Calculated properties

According to SCAN+rVV10, ZrIBr2 (Cmcm) (remark: doubtful: the cell's symmetry or starting geometry may have kept it from a lower structure) has a computed electronic band gap of 0.0 eV.

According to PBEsol, the (11-20) surface of ZnMoN2 (P63mc) (5.8 Å film) has a computed electronic band gap of 0.0 eV.

According to WC, CsNaHgTe2 (I-4m2) has a computed electronic band gap of 0.5 eV.

According to HSE06, the (100) face of Nb2Pd (Fmmm) (d_slab = 9.0 Å) has a computed electronic band gap of 0.0 eV.

At the HSE06 level, the (100) face of HfFeNiSi2 (I-4m2) (d_slab = 5.5 Å) shows a computed electronic band gap of 0.0 eV.

At the evGW0@r2SCAN level, a sheet of ordered GaTe0.5Se0.5 (P63mc) (layer count 1) shows a computed electronic band gap of 2.9 eV. As measured, GaTe0.5Se0.5 (alloy, monoclinic, C2/m) has a band gap of 1.8 eV (nanostructure, photoluminescence).

According to PBEsol, the (101) surface of La3Cr2N6 (I4/mmm) (11.2 Å film) has a computed electronic band gap of 0.0 eV.

At the HSE03 level, the (001) face of Ta10W (C2/m) (d_slab = 6.2 Å) shows a computed electronic band gap of 0.0 eV.

At the HSE06 level, the (11-20) face of LiRuO3 (R-3c) (d_slab = 10.1 Å) shows a computed electronic band gap of 0.0 eV.

According to mTASK, CsHg2TlTe4 (I222) has a computed electronic band gap of 1.7 eV.

At the r2SCAN+D3(BJ) level, the (001) face of LaZrCu (Cmcm) (d_slab = 4.9 Å) shows a computed electronic band gap of 0.0 eV.

At the r2SCAN+D3(BJ)-ATM level, SrInGaO4 (Imma) shows a computed electronic band gap of 2.4 eV.

At the HSE06 level, the (100) face of MgPdGa (I4mm) (d_slab = 8.1 Å) shows a computed electronic band gap of 0.0 eV.

According to HSE06, the (110) face of ScHfP2 (I41/amd) (d_slab = 7.4 Å) has a computed electronic band gap of 0.0 eV.

At the TASK level, the (001) surface of RhAsP (P21/c) (5.5 Å film) shows a computed electronic band gap of 0.0 eV.

According to EV93, the (001) face of ordered Ge0.25Si0.75 (Pmmn) (hydrogen-terminated film, 10.9 Å thick) has a computed electronic band gap of 1.5 eV.